First-principles data

MACE-MPA-0 (machine-learned potential) run on double perovskite Ba₂FeMoO₆ in Fm3̄m, #225, biaxially strained by -2.4% in the (110) plane finished: cell volume per atom = 13.4 A^3/atom [observed: unstrained Ba2FeMoO6 (Fm-3m): volume = 13.13 Å³/atom (diffraction)]